Computed values

With PBEsol, we obtain for Cs2CuBrCl6 (I4/mmm) a volume of 29 Å^3/atom. Calculations on KMnF3 (I4/mcm) with PBEsol+DMFT (remark: not the ground state) yield a calculated VBM–CBM gap of 6.1 eV. Calculations on As substituting for Ge (site 2 of 3) in SnGe6Si (I-4) (1 in 24) with HSE06 (remark: doubtful) yield a substitution energy of 0.6 eV. Calculations on the ScZrS(100) surface (P4/nmm) (d_slab = 7.2 Å) with AM05 yield an electron work function of 2.8 eV. Calculations on Rb3RhCl6 (P-3m1) with PBEsol yield an E_form of -1.5 eV atom⁻¹. With HSE06, we obtain for TiTa2Ge6 (C222) a calculated VBM–CBM gap of 0.0 eV. With PBEsol, we obtain for a neutral Zn vacancy defect (site 2 of 3) in Mg4ScZn5 (P4/mmm) (40-atom supercell) a D(E) averaged from about 0.4 eV below to about 0.4 eV above EF of 0.432 states/eV per atom. Calculations on the Sr2BiF2(101) surface (I4/mmm) (d_slab = 3.9 Å) with r2SCAN+SOC yield an electron work function of 2.7 eV. With PBEsol+DMFT, we obtain for NiCu (Pnma) a largest lasting magnetic moment of any d shell in the paramagnetic regime of 0.256 μ_B, a largest unscreened (instantaneous) d-shell local moment of 1.003 μ_B and a mass enhancement factor of 1.960. Calculations on Cu3Nb2O8 (P-1) with r²SCAN (remark: not the ground state) yield a D(E) averaged from about 0.4 eV below to about 0.4 eV above EF of 0.055 states/eV per atom, a spin polarization around the Fermi energy of -6.67 % and a highest spin moment of any atom of 0.656 μ_B. In experiments on Cu3Nb2O8 (P-1), the ordered moment is 0.69 μB (triclinic, polar helicoidal magnetic phase, powder, for Cu, 1.6 K). Calculations on the Hg3STe2(100) surface (I-4m2) (d_slab = 4.5 Å) with TASK yield an ionisation energy of 5.2 eV. Calculations on the (0001) surface of CaPd3Au2 (R-3m) (21.0 Å film) with PBEsol yield a D(E) averaged from about 0.2 eV below to about 0.2 eV above EF of 0.546 states/eV per atom. Calculations on BaNi2Ge (R-3m) with OFR2 yield a D(E) averaged from about 0.2 eV below to about 0.2 eV above EF of 0.757 states/eV per atom and an average Fermi velocity of 3.931 10⁵ m/s. Calculations on the MnFe5Ni6(100) surface (C2/m) (d_slab = 6.1 Å) with PBEsol yield a calculated VBM–CBM gap of 0.0 eV. Calculations on P replacing S (site 3 of 3) in Ba2HgS3 (Pnma) (with 8.33% phosphorus) with HLE17 (remark: doubtful) yield a calculated maximum bandgap in the neighbourhood of the Fermi energy of 0.501 eV. Calculations on Se replacing S in BH3S (Pmc2_1) (substituted fraction x = 1/12) with r2SCAN+D3(BJ) (remark: doubtful: the cell isn't fully relaxed) yield a substitution energy of 0.7 eV. With WC, we obtain for the LaYRuCu(110) surface (F-43m) (d_slab = 12.2 Å) an electron work function of 2.4 eV. Calculations on Pt2NiCu3 (C2/m) with HSE12s yield a D(E) averaged from about 0.2 eV below to about 0.2 eV above EF of 0.352 states/eV per atom. With LDA, we obtain for Au replacing Ga in 2H β-GaSe (substituted fraction x = 1/16) (remark: doubtful: it includes the strain energy of another functional's geometry) a substitution energy of 1.9 eV. With r2SCAN+D3(BJ), we obtain for the AuCu2Sn4(10-11) surface (R-3m) (d_slab = 11.2 Å) a D(E) averaged from about 0.2 eV below to about 0.2 eV above EF of 0.405 states/eV per atom. With MS-B86bl, we obtain for the Na4TlI5(010) surface (Immm) (d_slab = 9.9 Å) an ionisation energy of 5.6 eV. With LDA, we obtain for a neutral S vacancy (site 1 of 2) in TiS2 (I4/m) (36-atom cell, Ti-rich) (remark: doubtful: it includes the strain energy of another functional's geometry) a formation energy of -0.1 eV. With LDA, we obtain for a thin film exposing the (001) face of Ta3Mo4 (~11 Å thick ({100} of the parent cubic lattice), outermost Mo replaced by W) a calculated VBM–CBM gap of 0.0 eV. With LDA, we obtain for Np2TaRh9 (P-3m1) a D(E) averaged from about 0.4 eV below to about 0.4 eV above EF of 1.629 states/eV per atom, a spin polarization around the Fermi energy of 55.00 %, a highest spin moment of any atom of 1.809 μ_B and a ΔH_mix relative to NpRh3 (Pm-3m) and TaRh3 (Pm-3m) of 12.14 meV per atom.